Calculated properties

Formula; Symmetry; System; Theory; Remark; Calculated band gap [eV]; experimental value
1T-PtS2; P-3m1; -; HSE06@PBE; -; 0.6; band gap = 0.95 eV
As2Se3; C2/m; -; PBE0@PBE; -; 1.5; As2Se3 (phase not stated): optical gap = 1.78 eV (single crystal, 298 K, photon energy where absorption coefficient is 100 cm-1)
Pd; -; (111)-cut slab, ~9 Å thick, outermost Pd replaced by Co; GGA-PBE; -; 0.0; -
Ti2V2CN; C2/m; (100) facet, 3.4 Å thick layer; GGA-PBEsol; -; 0.0; -
LuSbO3; R-3; -; GGA-PBE; -; 2.7; -
ordered Ge0.75Si0.25; R3m; (11-20) facet, 5.9-Å-thick slab passivated with hydrogen; HSE06@PBE; -; 2.1; -
4H-SiC; P6_3mc; (10-10) facet, 10.7-Å-thick slab passivated with hydrogen; HSE06@PBE; -; 3.6; bulk SiC (4H, P63mc): band gap = 3.2 eV (indirect)
ordered Zr0.5Ti0.5O2; -; (100)-cut slab, thickness ≈ 10 Å; HSE; -; 3.9; -
HfTiTeSe3; -; sheet; GGA-PBE; -; 0.0; -
PtAu; P4/mmm; (101) surface, 9.1 Å film; GGA-PBEsol; -; 0.0; bulk Au0.5Pt0.5 (alloy): band gap = 0 eV (metallic, no gap)
AlB2-type CrB2; -; (11-20) facet, 7.4 Å thick layer; r²SCAN; -; 0.0; bulk CrB2 (P6/mmm): band gap = 0 eV (a metal, no gap)
SnSSe; C2/m; 2D sheet, 2 ML; LDA (VWN); -; 0.7; SnSSe (alloy, P-3m1): band gap = 1.59 eV (nanostructure, diffuse reflectance)
In3Al2P3As2; R3m; (11-20) surface, 8.3 Å film; WC; -; 1.3; -
YScO3; R3c; -; GGA-PBEsol; -; 4.5; YScO3 (amorphous): band gap = 6.0 eV (film)
zinc blende ZnSe; -; (110) facet, 6.0 Å thick layer; DFT-LDA; -; 1.8; bulk ZnSe (F-43m): band gap = 2.7 eV (bulk)
AgCoO2; R-3m; (11-20) facet, 5.7 Å thick layer; GGA-PBEsol; doubtful: the gap is so narrow that the bands may be crossed or inverted; 0.1; -
marcasite-type FeSe2; Pnnm; -; HSEsol; -; 1.6; band gap = 1.0 eV (orthorhombic)
TiSnS2Se2; P2/m; 2D sheet, 1-layer slab; PBE+D3(BJ); -; 0.0; -
NaCl-type NaI; -; (110) facet, 4.5 Å thick layer; HSEsol; -; 4.4; bulk NaI (rock salt, Fm-3m): band gap = 5.9 eV (mostly low-temperature values)
Li3AuS2; Ibam; -; GLLB-SC; -; 4.1; -
Ni2GaBi; Pmn2_1; -; GGA-PBE; -; 0.0; -
2H-MoTe2; P63/mmc; -; DFT-LDA; -; 0.6; band gap = 1.0 eV (2H)
beta-PbO; Pbcm; 2D sheet, 1-layer slab; WC; -; 2.7; bulk PbO (Pbcm): band gap = 2.7 eV (at an unstated temperature)
As2Se2S; -; sheet; revTPSS; -; 1.7; -
KAlTe2; I4/mcm; -; GGA-PBEsol; -; 1.6; -
WMoS2Se2; Cm; sheet, 1 layer; DFT-LDA; -; 1.6; WMoS2Se2 (alloy, P63/mmc): optical gap = 1.74 eV (nanostructure, UV-Vis absorbance)
CdHg2S3; P3m1; (11-20) facet, 6.2 Å thick layer; GGA-PBE; -; 1.2; -
L10 NiFe; P4/mmm; -; PW91; -; 0.0; -
ordered AlP0.2As0.8; R3m; (11-20) facet, 6.0 Å thick layer; HSE03; -; 0.8; -
Hf2Au; -; (001)-cut slab, ~12 Å thick, outermost Hf replaced by Zr; GGA-PBE; -; 0.0; -
Ti4FeCo5Ga2; Amm2; -; DFT-LDA; -; 0.0; -
CrGeTe2; Pnnm; (001) facet, 8.1 Å thick layer; GGA-PBEsol; -; 0.0; -